Simulation summary

Compound	Space group	Case	Functional	Remark	Total magnetic moment per atom [μB/atom]	lab value
CrPdO4	#65	(100) facet, 9.4 Å film	PBEsol	-	0.2	-
VZnO3	#62	(001) facet, 5.0 Å film	HSEsol	-	0.2	-
VZnMgO4	#74	-	BEEF-vdW	-	0.1	-
Fe3NiB2	Fmm2	-	PBEsol	-	1.0	-
CrCuSrAs2	#119	(100) facet, 8.0 Å film	r2SCAN	-	0.6	-
UHg2	P6/mmm	(10-10) surface, 4.4 Å film	PBEsol+SOC	-	1.2	-
SnBe3Ru8Cr4	#221	-	PBEsol	-	0.2	-
ReRbKBr6	#216	-	HSE06	not the ground state	0.3	-
NiPt8	#139	(001) facet, 7.7 Å film	optB88-vdW	-	0.2	-
tetragonal CoRh2Sb	-	(100) facet, 7.9 Å film	r2SCAN	-	0.6	-
Pt2CoO6	-	slab cut parallel to the (10-10) plane, about 13 Å thick (on the ordered crystal's own axes), with Se for the outermost O	r2SCAN	-	0.4	-
RuPu	#221	-	PBEsol+SOC	doubtful	1.9	-
VSmO4	-	slab cut parallel to the (101) plane, about 9 Å thick, with S for the outermost O	PBEsol	-	0.8	-
V2TiHfSe8	#12	2D sheet, 1 layer	rVV10	-	0.2	-
CrInS3	#36	-	rVV10	-	0.6	-
Ni5PdCo2	#160	(11-20) facet, 5.0 Å film	r2SCAN	-	1.0	-
MnInF3	#40	-	BEEF-vdW	not the ground state	1.0	-
Rh2Cr	#141	(001) facet, 11.3 Å film	PBEsol	-	0.5	-
VSb3Se8	#166	-	r2SCAN	-	0.2	-
Fe2Ir3RhPt3	Cm	-	LDA	not the ground state	0.6	-
Co4Ni	C2/m	(100) surface, 10.6 Å film	PBEsol	-	1.5	-
Au4Fe	#139	-	r2SCAN	-	0.6	Au4Fe (alloy, Fm-3m): saturation moment per atom = 0.52 μB (saturation magnetisation at 5 K)
Rh2Ti	-	slab cut parallel to the (010) plane, about 8 Å thick, with Co for the outermost Rh	PBEsol	-	0.3	-
Ir2CoAl	P3m1	(11-20) surface, 4.1 Å film	PBEsol	-	0.3	-